Calculated properties

ordered K₀.₅Li₀.₅TaO₃ in R3 by GGA-PBE (remark: doubtful: it includes the strain energy of another functional's geometry) -> formation energy -2.73 eV/atom
MgMoO4 in I41/amd, on the lattice of MgCrO4 by GGA-PBEsol -> lowest optical phonon at the zone centre (negative if imaginary) -53.82 cm⁻¹, mean electronic relative permittivity 3.861, long-wavelength refractive index (mean over directions) 1.965, birefringence (extraordinary less ordinary index) 0.058; vs experiment: unstrained MgMoO4 (C2/m): refractive index = 1.82 (powder, at 589 nm, least principal value, grain immersion in white light)
In2 Ni3 Sn2 in C2/m by optB88-vdW -> volume 18.6 Å³/atom
SrSnMoO6 in P312, on the lattice of CaSnMoO6 by HSE06@PBE -> calculated smallest direct gap 3.984 eV
Co3 Cu2 Pd1 in P3m1 by GGA-PBEsol -> density 9.807 g/cm³, mean distance to the nearest neighbour 2.476 Å, lattice constant a 2.547 Å, lattice constant c 12.37 Å, mean distance from the Cu site to its 12 nearest neighbours 2.533 Å
Au3 Zn1 in R3̄m by PET-OMat-S (machine-learned potential) -> shear modulus (Hill average) 10.96 GPa, Young's modulus (Hill average) 31.89 GPa, elastic constant C11 124.2 GPa, elastic constant C12 108.3 GPa, elastic constant C13 109.2 GPa, elastic constant C33 176.2 GPa
Ca2 Cr2 O5 in Pbam, (001) plane strained biaxially by -2% by HSE (remark: not the ground state) -> calculated band gap 1.76 eV
geikielite (magnesium titanate), (0001) plane strained biaxially by +2% by GGA-PBEsol -> calculated smallest direct gap 3.490 eV; vs experiment: unstrained MgTiO3 (geikielite, R-3): band gap = 3.7 eV